Compound  Symmetry  Case  Method  Result  measured
UPt2Si2  No. 129  -  DFT (PBEsol)  formation energy -0.76 eV/atom  -
ZrCoP  Pnma  -  DFT (PBE)  bulk modulus 196 GPa  -
Cs3TlPb4  No. 63  -  DFT (r2SCAN)  electronic permittivity by r2SCAN 7.74  -
TcSI  I-4m2  -  r²SCAN+rVV10  net magnetic moment 0.00 μB/atom  -
Li2Mg(CO3)2  P-1  -  PBE0  calculated band gap 8.05 eV  -
lanthanum chromite (LaCrO3)  No. 148  -  DFT (PBE)  density 5.91 g/cm³; energy above competing phases 231 meV/atom; cohesive energy 6.09 eV/atom  LaCrO3 (perovskite, Pnma): density 6.74 g/cm³
CsYMgTeSe2  Cmcm  -  r²SCAN+rVV10  net magnetic moment 0.00 μB/atom  -
KB3CN2  Amm2  -  DFT (r2SCAN)  volume 13.0 Å³/atom  -
CdGaSiN3  No. 9  -  HSEsol  calculated least direct gap 3.71 eV; density 6.11 g/cm³; energy above competing phases 45 meV/atom  -
Sr2CuFeO6  No. 225  -  DFT (r2SCAN)  density 5.80 g/cm³  -
Na2NiPdF6  No. 7  transition: Néel  r²SCAN+U fit to orders, Monte Carlo  Néel temperature by the fit to orders 245 K  -
RePtB2  No. 166  -  DFT (PBE)  formation energy -0.15 eV/atom  -
vacancy-ordered double perovskite cesium hexachlorotungstate(IV)  -  -  DFT (PBE)  largest atomic moment 1.16 μB; magnetisation 0.08 T; size of the spin polarisation at Fermi level 100 %; lead of parallel spins over the best other order 20 meV per magnetic atom  -
Cr2TaO6  P21  -  HSE06+D3  volume 10.2 Å³/atom  -
WMoF6  No. 159  -  DFT (r2SCAN)  largest atomic moment 1.30 μB; magnetisation 0.00 T; lead of parallel spins over the best other order -123 meV per magnetic atom  -
CuSi4P3  No. 9  -  DFT (r2SCAN)  volume 18.4 Å³/atom  -
hexagonal sodium phosphide  No. 194  gap: HSE06, wavelength: 589, thickness: 500  r²SCAN with independent particles and HSE06's gap  spread of the onset of absorption between polarisations 0.20 eV; absorption coefficient at 589 nm 7.09 per μm; limiting solar efficiency of a film 500 nm thick 30.9 %; electronic permittivity by independent particles 6.43  -
KCd2InCl6  Fm-3m  -  r²SCAN+rVV10  formation energy -1.48 eV/atom  -
magnesium aluminum hydride (MgAl2H8)  No. 5  -  vdW-DF-cx  density 1.25 g/cm³; energy above competing phases 76 meV/atom  MgAl2H8 (P-3m1): density 1.1 g/cm³
CrNp2VO6  No. 14  -  DFT (r2SCAN)  net magnetic moment 0.70 μB/atom  -
CeMnSbO  No. 129  -  DFT (r2SCAN)  volume 21.1 Å³/atom  -
vanadium(V) oxide (V2O5)  No. 5  -  DFT (r2SCAN)  calculated least direct gap 1.61 eV  V2O5 (Pmmn): smallest direct gap 2.3 eV (powder, diffuse reflectance)
OsBP5  No. 7  -  hybrid DFT (HSE06)  calculated least direct gap 2.11 eV  -
Pd2TiIn  Fm-3m  -  PBEsol+DMFT at 600 K with a fixed double counting, paramagnetic  paramagnet's gap by DMFT 0.0 eV; mass enhancement by DMFT 1.2; electronic heat capacity coefficient γ by DMFT, per formula unit 10.4 mJ/(mol K²); largest instantaneous local moment along one axis by DMFT 1.63 μB; paramagnet's largest lasting local moment along one axis by DMFT 0.3 μB  -